* tetragonal Sc2BaP2 [I4/mmm, #139]: r2SCAN+rVV10 per-atom electron population of the occupied Ba(5p) states 6.0, barium 5p band centre (filled states only, Fermi level at zero) -14.36 eV, per-atom electron population of the occupied Sc(3d) states 1.9, scandium 3d band centre (filled states only, Fermi level at zero) -2.29 eV, per-atom electron population of the occupied P(3p) states 4.3, phosphorus 3p band centre (filled states only, Fermi level at zero) -3.15 eV
* monoclinic NbKOBr2Cl2 [C2, #5]: r2SCAN+rVV10 average Bader charge of K 0.86 e, average Bader charge of Nb 2.51 e, average Bader charge of O -1.05 e, average Bader charge of Br -0.55 e, average Bader charge of Cl -0.61 e
* monoclinic AgCu3 [P21/m, #11]: r2SCAN meta-GGA ε″ (interband, 3 eV) 6.1, ε″ (interband, 5 eV) 5.0
* BaNi2SbAs [I4mm]: r2SCAN meta-GGA Ba 5d PDOS at E_F (states/eV/Ba atom) 0.53, Ni 3d PDOS at E_F (states/eV/Ni atom) 0.78, Sb 5s PDOS at E_F (states/eV/Sb atom) 0.035, Sb 5p PDOS at E_F (states/eV/Sb atom) 0.54, As 4s PDOS at E_F (states/eV/As atom) 0.024, As 4p PDOS at E_F (states/eV/As atom) 0.54
* rhombohedral Pt3La [R-3m, #166]: r2SCAN meta-GGA La 5d PDOS at E_F (states/eV/La atom) 0.51, La 4f PDOS at E_F (states/eV/La atom) 0.075, Pt 5d PDOS at E_F (states/eV/Pt atom) 0.67
* Sc4SnTe4 [C2/m]: r2SCAN+rVV10 reflectivity (450 nm) 41 %, reflectivity (550 nm) 37 %, reflectivity (633 nm) 39 %, reflectivity (650 nm) 40 %
* trigonal VSrTeO6 [P312, #149]: r2SCAN meta-GGA modulus of elasticity in shear 44.5 GPa, elastic modulus 117 GPa, transverse contraction ratio 0.31, ρ_calc 4.87 g/cm3, B 92.4 GPa, universal anisotropy index A^U 1.7
* orthorhombic PtCaBa2 [Pnna, #52]: r2SCAN meta-GGA average Bader charge of Ba 0.87 e, average Bader charge of Ca 0.61 e, average Bader charge of Pt -2.35 e
* trigonal K3As2Br6Cl3 [P-3m1, #164]: r2SCAN+rVV10 calculated E_gap 2.12 eV
* Cs2CdSnBr6 [Fm-3m]: r2SCAN+rVV10 ΔE_f -1.42 eV per atom
* monoclinic PuSrRb2O4 [P2/m, #10]: r2SCAN meta-GGA m_e* 4.10 m_e
* monoclinic La6Sb2PSe3 [C2/m, #12]: r2SCAN+rVV10 width of the energy range where the principal components of Re ε differ in sign 0.00 eV, avg. Im ε_inter for λ from 800 to 2500 nm 4.0
* orthorhombic MnSr4N4 [Pnma, #62]: r2SCAN meta-GGA electron effective mass along the b axis 3.8 m_e, electron effective mass along a 11 m_e
* monoclinic V2CrTe4 [C2/m, #12]: r2SCAN meta-GGA total magnetic moment per atom 1.14 Bohr magnetons per atom
* tetragonal cadmium indium selenide (CdIn2Se4) [I-42m, #121]: GW (G₀W₀@r2SCAN) calculated minimum direct band gap 1.93 eV, QP weight at the VBM 0.76, quasiparticle weight at the conduction band minimum 0.80, calculated energy gap including spin-orbit interaction 1.82 eV, calculated smallest direct gap including spin–orbit coupling (SOC) 1.82 eV; vs experimental value: CdIn2Se4 (P-42m): band gap 1.55 eV (photocurrent spectral response in a photoelectrochemical cell); CdIn2Se4 (α, P-42m): smallest direct gap 1.65 eV (thermoreflectance)
* C9H8ClCoN3O3 [Cc]: r2SCAN+rVV10 total magnetic moment per atom 0.12 Bohr magnetons per atom